DFT (LDA) gives Ge3Si5 (Cm) (+2% uniaxial strain along [100]) (remark: doubtful: the gap is so narrow that the bands may be inverted) an electron effective mass of 0.28 m₀.
DFT (LDA) predicts that ordered Nb0.25Ta0.75P (Pm) (+2.4% uniaxial strain along [100], other dimensions held) has a calculated E_gap of 0.00 eV.
DFT-PBEsol predicts that SnGeSi10 (Cm) has a shortest Si–neighbor distance in the first coordination shell of 2.343 angstrom and a maximum first-shell bond length around silicon of 2.546 angstrom.
DFT (LDA) predicts that rock-salt SnSe (Fm-3m) has an average volume per atom of 25.5 Å3/atom. Experimentally, it has a volume of 27.27 Å³/atom (diffraction).
DFT-PBEsol gives TiNbN2 (P4/mmm) an a-axis length of 3.045 angstrom, a cell parameter along the c axis of 4.291 angstrom, a density of 7.045 g/cm³, an average nearest-neighbor distance of 2.145 angstrom, a shortest Ti–neighbor distance in the first coordination shell of 2.145 angstrom and a maximum first-shell bond length around titanium of 2.153 angstrom.
PBE+D3(BJ) gives β-Li2SO4 (P21/c) (-3% uniaxial strain along [010]) a calculated direct band gap of 6.229 eV.
MS2 predicts that ordered PbHf0.5Ti0.5O3 (Pmm2) (-0.8% biaxial strain in the (001) plane) (remark: doubtful) has a hole effective mass mh* harmonically averaged over directions of 0.528 m₀.
optB88-vdW predicts that a 2D form of WSe2 has an ionization potential of 5.29 eV.